With DFT-PBE, we obtain for GaAlO3 [R-3] (+0.75% biaxial strain in the (0001) plane) a volume of 9.5 Å³/atom. Calculations on HfCr$_2$CN$_2$ [#164] (at a pressure of 2 GPa) with PET-MAD-S 1.6 (machine-learned potential) yield a volume of 11.2 Å³/atom. Calculations on W$_2$ReO$_9$ [#65] (uniaxial [100] strain of -0.75%) with DFT (LDA) yield a volume of 13.2 Å³/atom. With DFT-PBE, we obtain for ordered Na$_{3.5}$Li$_{0.5}$B$_2$O$_5$ [#1] ((001) biaxial strain, ε = -1%) a volume of 11.4 Å³/atom. Calculations on Rb2Sr2Cl3I3 [#47] with rev-vdW-DF2 yield a volume of 43.8 Å³/atom. Calculations on cubic spinel CdIn$_2$O$_4$ (uniaxial [110] strain of +1%) with CHGNet 0.3.0 (machine-learned potential) yield a volume of 14.5 Å³/atom. When unstrained CdIn2O4 (Fd-3m) is measured, the volume is 13.75 Å³/atom (diffraction). Calculations on LiRhIn$_2$ [#225] with LDA+SOC yield a volume of 16.1 Å³/atom. With DFT (r2SCAN), we obtain for KZnErH$_6$ [#156] (remark: not the ground state) a volume of 10.3 Å³/atom. Calculations on B$_2$AsSb [#160] with MACE-MPA-0+D3(BJ) (machine-learned potential) yield a volume of 15.8 Å³/atom. With DFT-PBE, we obtain for Cd6S2Se3Te [P3m1] a volume of 30.0 Å³/atom. With DFT (LDA), we obtain for CdSiSeTe2 [R3m] (-3.6% biaxial strain in the (0001) plane) a volume of 23.9 Å³/atom. With PET-OMat-S (machine-learned potential), we obtain for Nb3Co3Ge2Si [P-62m] (-2% biaxial strain in the (10-10) plane) a volume of 13.8 Å³/atom.